| Compound | Symmetry | Method | Heat of formation [eV per atom] | experiment |
|---|---|---|---|---|
| Nb2PdS6 | C2/m | r²SCAN+rVV10 | -0.97 | - |
| LiCa5V3O9 | C2/m | hybrid DFT (HSE06) | -2.73 | - |
| SrNiO2 | P212121 | DFT (r2SCAN) | -2.07 | - |
| Ti3Si | P63/mmc | DFT (r2SCAN) | -0.48 | - |
| Zn6Al10B | P-3m1 | DFT (r2SCAN) | 0.02 | - |
| Ni2B | Fm-3m | DFT (r2SCAN) | -0.25 | Ni2B (tetragonal, I4/mcm): formation enthalpy -63.8 kJ/mol (298 K) |
| SrLa3MgCoO8 | Amm2 | r²SCAN+U | -3.11 | - |
| Ac2NPo | P4/nmm | DFT (r2SCAN) | -1.43 | - |
| Hf3SnO7 | P21/c | DFT (r2SCAN) | -3.35 | - |
| Si3CO4 | Cmcm | DFT (r2SCAN) | -2.27 | - |
| ScI4 | P-1 | vdW-DF-cx | -0.97 | - |
| PrNiF6 | P-1 | r²SCAN+U | -3.10 | - |
| Tl2V3HS6 | P63/mcm | r²SCAN+rVV10 | -0.84 | - |
| La2Sn2O7 | Fd-3m | DFT (r2SCAN) | -2.81 | formation enthalpy -3091 kJ/mol (drop solution calorimetry with the oxides' enthalpies) |
| NaBiNiWO6 | Pc | r²SCANh | -1.85 | - |
| CdHfN2 | R-3m | r²SCAN+rVV10 | -1.03 | - |